Computed values

Formula; Space group; measured; Method; Average volume per atom [A^3/atom]
monazite lanthanum orthophosphate; -; volume 12.74 Å³/atom (diffraction); r²SCAN; 12.9
indium titanium oxide (In31TiO32); I4mm; -; r²SCAN; 18.3
Hg-Sn-Bi compound HgSnBi2; Pmmn; -; PBEsol; 28.6
GeVO2; C2/m; -; r²SCAN+U; 12.1